Simulation summary

compound & space group & system & lab value & method & calculated band-gap energy [eV] \\
\hline
Sc2Co2Zn & Immm & (100) surface, 11.8 Å film & - & HSE06 & 0.00 \\
monoclinic Cu$_7$Rh$_3$ & C2/m, no. 12 & - & - & HSEsol & 0.00 \\
orthorhombic Zn$_3$Au$_2$ & Fdd2, no. 43 & - & - & SG4 & 0.00 \\
AlInPt$_4$Y$_2$ & - & film with its surfaces parallel to the (10$\bar{1}$0) planes, about 8 Å thick, with Ni for the outermost Pt & - & HSE06 & 0.00 \\
CeS2 & P4/nmm & (100) surface, 16.0 Å film & - & HSE06 & 0.75 \\
orthorhombic ZnBaOS(100) surface & Pca2$_1$, no. 29 & 9.4 Å film & bulk ZnBaOS (Cmcm): band gap 3.9 eV (powder, diffuse reflectance) & vdW-DF3-opt1 & 1.95 \\
hexagonal GaV$_4$MgC$_2$(11$\bar{2}$0) surface & P$\bar{6}$m2, no. 187 & 7.3 Å film & - & r2SCAN+D3(BJ)-ATM & 0.00 \\
orthorhombic YB(100) surface & Cmcm, no. 63 & 3.5 Å film & - & HSE06 & 0.00 \\
tetragonal Zn$_3$NbTi$_2$(110) surface & P4/mmm, no. 123 & 7.9 Å film & - & HSE06 & 0.00 \\
triclinic Os$_2$WCr$_5$S$_8$ & P1, no. 1 & - & - & GGA-PBEsol & 0.00 \\
Mg3CdHgSeTe4 & Cm & - & - & HSE06 & 1.88 \\
monoclinic Na$_2$CN$_2$(010) surface & C2/m, no. 12 & 19.8 Å film & - & HSE06 & 3.90 \\